beta-H2CoO2 (+1.6% biaxial strain parallel to (0001)) was studied in optB88-vdW, where its spin polarisation in the vicinity of the Fermi level equals -99.93 %, its maximum atom-resolved spin moment equals 2.619 μB, its strain energy equals 2.810 meV/atom and its mean in-plane normal stress in the tension-positive convention equals 2.557 GPa.
Within r²SCAN, CaTiO3 [Pm-3m] (on the lattice of PbTiO3) is found to have an electron effective mass of 0.62 m₀.
FeCo2Pd [Pmmm, orthorhombic] was studied in PET-OMat-S (machine-learned potential), where its incompressibility equals 147 GPa.
L10 CoPt [P4/mmm] was studied in PBEsol, where its lowest zone-centre optic mode frequency (negative when imaginary) equals 162.7 1/cm.
Within PBE, TaSbO5 [Pm, monoclinic] (+2.4% strain applied along the [010] axis) is found to have an a-axis lattice constant of 3.887 Å, a b lattice parameter of 3.955 Å, a unit-cell parameter c of 6.852 Å, a mass per unit volume of 6.290 g/cm^3, an average nearest-neighbor distance of 1.958 Å and a shortest Sb nearest-neighbour distance of 1.961 Å.
Within PBEsol, NiAs-type MnTe is found to have a mean Fermi speed of 2.890 10⁵ m/s and a maximum atom-resolved spin moment of 3.929 μB. Experiment gives it an ordered moment of 5 μB (NiAs type, for Mn).
BNO4 [P3_121, trigonal] was studied in SevenNet-0 (machine-learned potential), where its average volume per atom equals 8 Å³/atom.
Within rSCAN, TiNF [F-43m, cubic] is found to have an E_form of -2.1 eV/atom.
La2ScAlO6 [P4/mmm, tetragonal] was studied in PBEsol, where its c33 equals 355.0 GPa, its c44 equals 104.7 GPa, its Hill-averaged Poisson ratio equals 0.247, its longitudinal wave velocity of the polycrystalline aggregate equals 7.406 km/s, its polycrystalline transverse sound velocity equals 4.292 km/s and its Debye temperature derived from elastic moduli equals 622.1 K.
wurtzite GaN [P63mc] was studied in GW (G0W0 from PBEsol), where its computed bandgap energy equals 3.2 eV. Measurements on it find a band gap of 3.4 eV (wurtzite, optical).
Within optB88-vdW, Sn4S2TeSe [Pm, monoclinic] (+2.4% biaxial strain parallel to (001)) is found to have an electron effective mass of 0.31 m₀.
Sn4S3Te5 [Pm, monoclinic] was studied in r2SCAN+D3(BJ), where its average volume per atom equals 29 Å³/atom.
NaLiTaNbO6 [R3, rhombohedral] (+1.2% biaxial strain parallel to (0001)) was studied in PBE, where its average volume per atom equals 12 Å³/atom.
Within SevenNet-0 (machine-learned potential), Li2GeS3 [Cc] is found to have a lowest zone-centre optic mode frequency (negative when imaginary) of 69.18 1/cm.
Within PBE, CoNi3Si4 [Pm, monoclinic] (+3% biaxial strain parallel to (010)) is found to have an average volume per atom of 12 Å³/atom.
SnGeS4 [P-3m1, trigonal] (shear strain of +2.25% between the [11-20] and [0001] directions) was studied in vdW-DF-cx, where its hole effective mass (harmonic mean over directions) equals 0.603 m₀, its strain energy equals 0.491 meV/atom and its shearing stress (τ) equals 0.330 GPa.
CdZnSeTe [R3m, rhombohedral] (+1.5% strain applied along the [1-100] axis) was studied in r²SCAN, where its lowest zone-centre optic mode frequency (negative when imaginary) equals 39.95 1/cm.
MgCd2ZnTe4 [I-4, tetragonal] (+1% biaxial strain parallel to (001)) was studied in PBEsol, where its hole effective mass (harmonic mean over directions) equals 0.203 m₀.
Within r²SCAN, TiSn3S4Se4 [Cm, monoclinic] (+3% strain applied along the [100] axis) is found to have an average volume per atom of 25 Å³/atom.
W2MoSi6 [C2/m, monoclinic] (+1.5% strain applied along the [100] axis) was studied in PBEsol, where its a-axis lattice constant equals 8.577 Å, its b lattice parameter equals 3.190 Å, its unit-cell parameter c equals 9.610 Å, its mass per unit volume equals 8.651 g/cm^3, its average nearest-neighbor distance equals 2.602 Å and its shortest Si nearest-neighbour distance equals 2.597 Å.
Within PBEsol, GaAlSb2 [R3m, rhombohedral] (-1.2% biaxial strain parallel to (0001)) is found to have a strain energy of 3.195 meV/atom and a mean in-plane normal stress in the tension-positive convention of -1.458 GPa.
PtCoNi2Si4 [Pm, monoclinic] was studied in r²SCAN, where its DOS within ~0.2 eV of EF equals 0.255 states/eV per atom.
Within r²SCAN, Cd3HgZn2Te6 [Cm, monoclinic] is found to have an E_form of -0.5 eV/atom.
Within SevenNet-0 (machine-learned potential), NbRuCoAl [P4mm] (-2.4% biaxial strain in the (001) plane) (remark: doubtful: it relaxed to a cell whose proportions differ from the given one's by over 8%) is found to have a lowest zone-centre optic mode frequency (negative when imaginary) of 97.32 1/cm.
Within MACE-MPA-0 (machine-learned potential), AgCuSnSe3 [Cm, monoclinic] (+1.5% strain applied along the [100] axis) is found to have an average volume per atom of 26 Å³/atom.
Ag2NiSn [Fm-3m, cubic] (at the lattice parameters of Cu2NiSn) was studied in r²SCAN, where its DOS within ~0.2 eV of EF equals 0.346 states/eV per atom, its mean Fermi speed equals 9.386 10⁵ m/s and its maximum atom-resolved spin moment equals 0.000 μB.
Within LDA, HfNb2TiO8 [Cmm2, orthorhombic] (-1.5% strain applied along the [001] axis) is found to have a net spin moment of 0.0 μB per atom.
CeIr5 [P6/mmm, hexagonal] (pressurized to 5 GPa) was studied in PBEsol, where its average volume per atom equals 17 Å³/atom. Measurements on CeIr5 (P6/mmm) at ambient pressure find a volume of 17.43 Å³/atom (diffraction).
Within PBEsol, Mg2ZnO3 [P-3m1, trigonal] (uniaxial strain ∥ [0001]: -3%, transverse dimensions constant) is found to have an average nearest-neighbor distance of 2.086 Å, a shortest O nearest-neighbour distance of 2.076 Å and a first-shell O bond distance (max.) of 2.116 Å.
Within PBEsol+D3(BJ), Ga8Te2Se3S3 [Cm, monoclinic] is found to have a hole effective mass (harmonic mean over directions) of 0.342 m₀.
Within LDA, TiZr2 [P6_3/mmc, hexagonal] is found to have a net spin moment of 0.1 μB per atom.
Within PET-OMat-S (machine-learned potential), FeMn2CGa [P4/mmm, tetragonal] is found to have an E_form of -0.1 eV/atom.